Computed values

At the rVV10 level, monoclinic ordered Sn₀.₅Ge₀.₅Sb₂Se₄ (#12) shows a ρ_calc of 5.622 g/cm3, a ⟨dNN⟩ of 2.866 Å, a lattice parameter a of 26.07 Å, a cell parameter along the b axis of 4.142 Å, a c-axis lattice parameter of 7.199 Å and a β (conventional cell) of 95.41 °.
At the rev-vdW-DF2 level, cubic germanium tetrabromide (#215) (under biaxial strain of +3% in the (001) plane) (remark: doubtful) shows a reciprocal of the direction-averaged inverse hole effective mass of 2.444 m0.
According to PBE+U, orthorhombic Ca₂CoGaO₅ (#46) has a calculated Eg sampled on the k-grid (possibly larger than the full-zone gap, set to 0 when less than 0.1 eV) of 0.76 eV.
According to RPBE, a nanosheet of ordered W₀.₅Mo₀.₅S₂ has a valence band maximum below the vacuum level of 5.7 eV.
At the DFT-r2SCAN level, hexagonal Ir₁₁Ni (#187) (at p = 6 GPa) shows an electronic DOS in a window of about ±0.4 eV centered on the Fermi energy of 1.168 states/eV per atom.
According to PET-MAD-S 1.6 (machine-learned potential), rhombohedral C₂N₃Nb₅ (#166) (under biaxial strain of -1% in the (101̄0) plane) has a V/N of 11 Å^3/atom.
At the SevenNet-l3i5 (machine-learned potential) level, cubic ordered Ba₀.₅Sr₀.₅ZrO₃ (#225) (remark: without LO-TO splitting) shows a highest-frequency Γ mode without LO–TO splitting of 813 1/cm.
At the PET-OMat-S (machine-learned potential) level, hexagonal AlCScV (#187) shows an elastic modulus C44 of 73.48 GPa.
According to DFT-r2SCAN, Ti2NbCo4Al5 (Pm) (-0.75% biaxial strain in the (100) plane) has an electronic DOS in a window of about ±0.4 eV centered on the Fermi energy of 0.712 states/eV per atom.
At the MACE-MPA-0 (machine-learned potential) level, cubic Co₂Hf (#227) shows a V/N of 14 Å^3/atom. As measured, it has a volume of 13.68 Å³/atom (diffraction).
According to PET-OMat-S (machine-learned potential), cubic CdLu₂Se₄ (#227) has a V/N of 28 Å^3/atom.
According to PBE+U, monoclinic Co₂Na₂O₃ (#14) has a V/N of 13 Å^3/atom.
At the PBE+D3 level, monoclinic ordered In₀.₂₅Ga₀.₅Al₀.₂₅As (#6) shows a heat of formation of -0.3 eV atom⁻¹.
According to GW (G₀W₀@PBE), hexagonal InO₃Sc (#194) has a calculated min. direct gap of 3.589 eV.
At the DFT-PBEsol level, monoclinic As₂Ga₇P₄Sb (#8) (remark: doubtful) shows an electron band mass of 0.07 m0.
According to DFT (LDA), monoclinic InLa₂N₅Sc₂ (#12) (remark: doubtful: the gap is so narrow that the bands may be inverted) has a reciprocal of the direction-averaged inverse hole effective mass of 0.694 m0.
At the rev-vdW-DF2 level, 2H-tungsten diselenide (#194) (remark: without LO-TO splitting) shows a highest-frequency Γ mode without LO–TO splitting of 300 1/cm. In experiments on it, the highest zone-centre phonon is 310 cm⁻¹ (resonant Raman scattering).
According to DFT (LDA), trigonal AsGa₂N (#156) (at p = 2 GPa) has an electronic DOS in a window of about ±0.4 eV centered on the Fermi energy of 0.286 states/eV per atom.
According to DFT-PBE, trigonal C₂SiTi (#156) (ordered P3m1 structure with 25% unlike-atom pairs) has an energy relative to the ordered P63mc structure of -46.18 meV per atom.
According to PET-OMat-S (machine-learned potential), tetragonal CoPdSi₄ (#123) has a lowest optical phonon frequency at Γ (imaginary shown as negative) of 127.9 1/cm.
According to PBE+D3(BJ), monoclinic BiSSbTe₂ (#8) (under biaxial strain of -1.6% in the (100) plane) has an E(ε) − E(0) of 3.642 meV per atom and an average in-plane stress (tensile positive) of -1.239 GPa.
According to rev-vdW-DF2, rhombohedral As₂GePb (#160) has a DOS(EF) of 0.169 states/eV per atom and a mean magnitude of the group velocity on the Fermi surface of 3.840 10⁵ m/s.
According to DFT-PBE, orthorhombic ordered Ga₀.₇₅Al₀.₂₅P₀.₅As₀.₅ (#38) (+1.2% uniaxial strain parallel to [010]) has a lattice parameter a of 3.975 Å, a cell parameter along the b axis of 8.045 Å, a c-axis lattice parameter of 11.19 Å, a ρ_calc of 4.158 g/cm3, a ⟨dNN⟩ of 2.422 Å and a d_min(Al–first shell) of 2.397 Å.
According to DFT-PBE, tetragonal calcium titanate (-1% uniaxial strain parallel to [110]) (remark: doubtful) has a reciprocal of the direction-averaged inverse hole effective mass of 1.973 m0.